{"formula": "TiNi2Ge2", "sg": "I4/mmm", "xc": "DFT-r2SCAN", "volume [Å³ per atom]": 13.9}
{"formula": "TaTiCo2Pt2Al2", "sg": "Pmm2", "case": "1 + 1 superlattice", "xc": "DFT-PBEsol", "volume [Å³ per atom]": 13.9}
{"formula": "MgZnO2", "sg": "P3m1", "case": "2 + 2 superlattice", "xc": "DFT-HSE06", "volume [Å³ per atom]": 11.9}
{"formula": "CrFeSi2", "sg": "Fm-3m", "xc": "MACE-MPA-0 (machine-learned potential)", "volume [Å³ per atom]": 11.1}
{"formula": "Hf6FeSe2", "sg": "P-62m", "xc": "rVV10", "volume [Å³ per atom]": 19.3}
{"formula": "3R-TaSe2", "sg": "R3m", "xc": "SCAN+rVV10", "volume [Å³ per atom]": 22.1, "lab value": "TaSe2 (P63/mmc): volume 21.58 Å³/atom (diffraction)"}
{"formula": "CoPd3", "sg": "P63/mmc", "xc": "DFT-PBEsol", "volume [Å³ per atom]": 13.8}
{"formula": "triiron silicide", "sg": "Pm-3n", "xc": "DFT-HSE06", "remark": "doubtful", "volume [Å³ per atom]": 12.2, "lab value": "Fe3Si (Fm-3m): volume 11.34 Å³/atom (diffraction)"}
{"formula": "Zr4IrCu", "sg": "P4/mmm", "xc": "DFT-r2SCAN", "volume [Å³ per atom]": 19.5}
{"formula": "YLuTa2N4", "sg": "P-3m1", "case": "3 + 3 superlattice", "xc": "DFT-r2SCAN", "volume [Å³ per atom]": 11.9}
{"formula": "RhAl2Cu2", "sg": "P4/n", "case": "2 + 2 superlattice", "xc": "MACE-MPA-0 (machine-learned potential)", "volume [Å³ per atom]": 13.4}
{"formula": "ScCoBC", "sg": "Pmm2", "case": "1 + 1 superlattice", "xc": "DFT-HSE06", "volume [Å³ per atom]": 11.0}